Calculated properties

When a free-standing 2D crystal of InBr$_3$ (C2/m, No. 12) (2 ML) is calculated with PBE+D3(BJ), the IP is 7.21 eV.

We ran PET-OMat-S (machine-learned potential) on a neutral La-site vacancy in LuLaCO (R3m, No. 160) (28-atom supercell, referenced to the pure elements) and found that its formation energy E$_f$ is 4.56 eV.

We ran r2SCAN+SOC on a free-standing 2D crystal of SnTiSe$_4$ (P2/m, No. 10) (2 ML) (remark: doubtful: it includes the strain energy of another functional's geometry) and found that its energy of cleavage is 0.02 J m-2.

When MoSSe (P-6m2, No. 187) is calculated with PBE0@PBE, the calculated largest E$_g$ near the Fermi energy is 1.817 eV and the calculated energy separation between the highest filled and lowest empty states is 1.817 eV. Measurements on MoSSe (Janus 1H monolayer, P3m1) find an optical gap of 1.75 eV (monolayer, 77 K, photoluminescence).

When a sheet of InGa2Se3 is calculated with HSE06 hybrid DFT, the calculated largest E$_g$ near the Fermi energy is 2.684 eV and the calculated energy separation between the highest filled and lowest empty states is 2.684 eV.

We ran PBE0 on a sheet of SnSSe (P2/m) (1 layer) and found that its calculated smallest valence-to-conduction band gap at the same k-point is 2.376 eV.

We ran DFT (PBEsol) on a (11-20)-oriented Ba$_2$OS surface (R-3m, No. 166) (film thickness 4.1 Å) and found that its surface energy σ is 0.39 J m-2.

We ran DFT-LDA on the (010) surface of Ni2GeSi (P21/m) (6.7 Å film) and found that its average nearest-neighbor distance is 2.247 Å, its separation of the film's two opposite outermost atomic planes is 5.248 Å and its shortest interatomic distance is 2.221 Å.

We ran HSE06+D3(BJ) on a (11-20)-oriented ordered Hg$_{0.5}$Zn$_{0.5}$Se$_{0.5}$Te$_{0.5}$ surface (P3m1, No. 156) (film thickness 4.3 Å) and found that its calculated smallest valence-to-conduction band gap at the same k-point is 2.781 eV.

When a (11-20)-oriented HgMnSeTe surface (P3m1, No. 156) (film thickness 6.6 Å) is calculated with DFT (PBEsol) (remark: not the ground state), the average nearest-neighbor distance is 2.539 Å, the separation of the film's two opposite outermost atomic planes is 4.764 Å and the shortest interatomic distance is 2.422 Å.

We ran r2SCAN+rVV10 on a neutral Sn vacancy in Nb2CSn MAX phase (P63/mmc) (32-atom cell) and found that its electronic DOS in a window of about ±0.4 eV centered on the Fermi energy is 0.474 states/eV per atom.

We ran rev-vdW-DF2 on ordered Ge$_{0.25}$Si$_{1.75}$C (P3m1, No. 156) and found that its electronic DOS in a window of about ±0.4 eV centered on the Fermi energy is 0.192 states/eV per atom.